Simulation summary

Ni2Cu5 [R-3m]
functional: GGA-PBEsol
remark: doubtful: it includes the strain energy of another functional's geometry
formation energy: 0.0 eV/atom

Fe3CoPtNi [P4mm]
functional: GGA-PBE
net magnetic moment: 1.8 μB/atom

NbSSe [R3m]
functional: DFT-LDA
formation energy: -1.1 eV/atom

Pb2ZrSnO6 [I4/m], at 16 GPa
functional: SevenNet-0 (machine-learned potential)
volume: 13 Å³/atom

platinum diantimonide (PtSb2) [P-3m1]
functional: r2SCAN+D3(BJ)
density: 10.46 g/cm³
mean distance to the nearest neighbour: 2.681 Å
lattice constant a: 3.926 Å
lattice constant c: 5.220 Å
mean distance from the Sb site to its 3 nearest neighbours: 2.681 Å
experiment: PtSb2 (geversite, Pa-3): density = 10.97 g/cm³ (X-ray density)

dipotassium trisulfide (K2S3) [Cmc21], biaxially strained by -1.5% in the (001) plane
functional: HSE06@PBE
theoretical band gap: 2.3 eV

NiZnSSe [Cm]
functional: GGA-PBEsol
net magnetic moment: 0.0 μB/atom

Pd3AuCu4 [Pmm2]
functional: PET-OMat-S (machine-learned potential)
bulk modulus: 151 GPa

PtNiGeSi [Pm]
functional: PET-OMat-S (machine-learned potential)
lowest optical phonon at the zone centre (negative if imaginary): 83.80 cm⁻¹

GaBNP [P3m1], at 0.5 GPa
functional: DFT-LDA
volume: 13 Å³/atom

bismuth monoselenide (BiSe) [P63/mmc]
functional: GGA-PBEsol
formation energy: -0.2 eV/atom
experiment: BiSe (P-3m1): formation enthalpy = -48.1 kJ/mol (298.15 K, direct synthesis calorimetry)

Nb3VCN3 [Pmm2]
functional: PBE+SOC
density of states within about 0.2 eV of the Fermi level: 0.552 states/eV per atom

Al4PBi2Sb [P3m1]
functional: r²SCAN
bulk modulus: 54 GPa

WAsBr, free-standing 2D crystal, biaxially strained in plane by +0.5%
functional: BLYP
remark: without LO-TO splitting
highest zone-center phonon frequency: 245 cm-1

tantalum(V) oxide (Ta2O5) [I4/mmm]
functional: GGA-PBE
volume: 19 Å³/atom
experiment: Ta2O5 (Pmmm): volume = 12.73 Å³/atom (diffraction)

Sr2ZrRuO6 [C2/m], +2% uniaxial strain along [100]
functional: GGA-PBE
longest distance from O to its first shell of neighbours: 2.105 Å
mean transverse strain: -0.589 %